Computed values

Q: What does DFT (PBEsol) give for Ni2BaP2O8 (No. 148) (biaxial ε∥ = +0.5%, (10-10) plane)?
A: The c-axis lattice parameter is 23.35 Å, the crystallographic density Dx is 4.808 g cm⁻³, the nearest-neighbor distance averaged over all atoms is 1.724 Å, the min. O–1NN distance is 1.526 Å, the longest O–neighbour distance in the first coordination sphere is 1.568 Å and the strain component in the direction normal to (10-10) is -0.306 %.
Measurements on unstrained Ni2BaP2O8 (R-3) find a = 4.81, c = 23.22 Å (4.2 K).

Q: What does DFT (PBE) give for SiO2 (No. 180) (uniaxial strain ε = +1% along [11-20])?
A: The c-axis lattice parameter is 5.559 Å, the crystallographic density Dx is 2.363 g cm⁻³, the nearest-neighbor distance averaged over all atoms is 1.624 Å, the min. Si–1NN distance is 1.623 Å, the longest Si–neighbour distance in the first coordination sphere is 1.626 Å and the mean strain normal to the load axis is -0.327 %.
Measurements on unstrained SiO2 (β-quartz (high temperature), P6222) find a = 4.999, c = 5.457 Å (high-temperature phase). Measurements on unstrained SiO2 (β-quartz, P6222) find a density of 2.53 g/cm³ (high-temperature form).

Task: estimate the DFT (PBEsol) result for AlIn3N4 (No. 160) (biaxial ε∥ = -1%, (10-10) plane).
Answer: c-axis lattice parameter 33.43 Å, crystallographic density Dx 6.314 g cm⁻³, nearest-neighbor distance averaged over all atoms 2.043 Å, min. N–1NN distance 1.857 Å, longest N–neighbour distance in the first coordination sphere 2.172 Å and strain component in the direction normal to (10-10) 0.898 %

Q: What does DFT (PBE) give for TiNi2AuZn2 (P4mm) (-2.4% biaxial strain in the (100) plane)?
A: The c-axis lattice parameter is 9.302 Å, the crystallographic density Dx is 9.874 g cm⁻³, the nearest-neighbor distance averaged over all atoms is 2.568 Å, the min. Ti–1NN distance is 2.573 Å, the longest Ti–neighbour distance in the first coordination sphere is 3.089 Å and the strain component in the direction normal to (100) is 4.496 %.

Q: What does DFT (PBEsol) give for In2Ba3O6 (No. 139) (biaxial ε∥ = -0.8%, (100) plane) (remark: doubtful)?
A: The c-axis lattice parameter is 21.45 Å and the min. Ba–1NN distance is 2.548 Å.
In experiments on unstrained In2Ba3O6 (I4/mmm), a = 4.187, c = 21.704 Å (diffraction).

Q: What does DFT (PBEsol) give for Ag2LiH6 (No. 150) (biaxial ε∥ = -3%, (10-10) plane)?
A: The c-axis lattice parameter is 4.192 Å, the crystallographic density Dx is 4.938 g cm⁻³, the nearest-neighbor distance averaged over all atoms is 1.812 Å, the min. H–1NN distance is 1.785 Å, the longest H–neighbour distance in the first coordination sphere is 1.976 Å and the strain component in the direction normal to (10-10) is 2.190 %.

Task: estimate the DFT (PBE) result for In3AlO6 (R3) (-2.4% biaxial strain in the (10-10) plane).
Answer: c-axis lattice parameter 13.92 Å, crystallographic density Dx 6.670 g cm⁻³, nearest-neighbor distance averaged over all atoms 1.991 Å, min. O–1NN distance 1.893 Å, longest O–neighbour distance in the first coordination sphere 2.331 Å and strain component in the direction normal to (10-10) 2.071 %

Task: estimate the DFT (PBEsol) result for Al2Ni9Nb (No. 123) (uniaxial strain ε = +1.5% along [100]).
Answer: c-axis lattice parameter 10.49 Å, crystallographic density Dx 8.298 g cm⁻³, nearest-neighbor distance averaged over all atoms 2.482 Å, min. Nb–1NN distance 2.528 Å, longest Nb–neighbour distance in the first coordination sphere 2.550 Å and mean strain normal to the load axis -0.515 %

Task: estimate the DFT (PBE) result for Ga2Ni2HfSr (No. 44) (under an applied pressure of 0.5 GPa).
Answer: c-axis lattice parameter 7.342 Å, crystallographic density Dx 7.632 g cm⁻³ and nearest-neighbor distance averaged over all atoms 2.581 Å

Task: estimate the DFT (LDA) result for α-Ti (P63/mmc) (-2.4% biaxial strain in the (10-10) plane).
Answer: c-axis lattice parameter 4.418 Å, crystallographic density Dx 5.049 g cm⁻³, nearest-neighbor distance averaged over all atoms 2.717 Å, min. Ti–1NN distance 2.717 Å, longest Ti–neighbour distance in the first coordination sphere 2.908 Å and strain component in the direction normal to (10-10) 2.800 %
Measurements on unstrained Ti (A3 (hcp), P63/mmc) find a = 2.95, c = 4.688 Å. Measurements on unstrained Ti (α, hcp, P63/mmc) find a density of 4.506 g/cm³ (293 K).

Q: What does DFT (PBE) give for AgLiClBr (P3m1) (+1% biaxial strain in the (10-10) plane)?
A: The c-axis lattice parameter is 7.042 Å, the crystallographic density Dx is 3.592 g cm⁻³, the nearest-neighbor distance averaged over all atoms is 2.533 Å, the min. Li–1NN distance is 2.480 Å, the longest Li–neighbour distance in the first coordination sphere is 2.595 Å and the strain component in the direction normal to (10-10) is -1.331 %.

Q: What does DFT (PBEsol) give for CuYTe2 (No. 156) (biaxial ε∥ = +2.4%, (10-10) plane)?
A: The c-axis lattice parameter is 6.944 Å, the crystallographic density Dx is 6.086 g cm⁻³, the nearest-neighbor distance averaged over all atoms is 2.694 Å, the min. Cu–1NN distance is 2.572 Å, the longest Cu–neighbour distance in the first coordination sphere is 2.622 Å and the strain component in the direction normal to (10-10) is -1.973 %.

Q: What does DFT (PBEsol) give for Sn6Cu5Au (No. 164) (biaxial ε∥ = -1.5%, (10-10) plane)?
A: The c-axis lattice parameter is 15.00 Å, the crystallographic density Dx is 9.076 g cm⁻³, the nearest-neighbor distance averaged over all atoms is 2.576 Å, the min. Cu–1NN distance is 2.434 Å, the longest Cu–neighbour distance in the first coordination sphere is 2.700 Å and the strain component in the direction normal to (10-10) is 1.558 %.

Task: estimate the DFT (r2SCAN) result for InScZrC (No. 187) (biaxial ε∥ = -1%, (10-10) plane).
Answer: c-axis lattice parameter 14.96 Å, crystallographic density Dx 5.998 g cm⁻³, nearest-neighbor distance averaged over all atoms 2.502 Å, min. Sc–1NN distance 2.324 Å, longest Sc–neighbour distance in the first coordination sphere 2.345 Å and strain component in the direction normal to (10-10) 0.508 %

Q: What does rev-vdW-DF2 give for B2NSb (No. 187) (remark: doubtful)?
A: The c-axis lattice parameter is 6.292 Å.

Q: What does DFT (PBEsol) give for Mg2ZnO3 (I4/mmm) (+0.8% uniaxial strain along [100])?
A: The c-axis lattice parameter is 12.64 Å, the crystallographic density Dx is 4.707 g cm⁻³, the nearest-neighbor distance averaged over all atoms is 2.101 Å, the min. O–1NN distance is 2.091 Å, the longest O–neighbour distance in the first coordination sphere is 2.127 Å and the mean strain normal to the load axis is -0.180 %.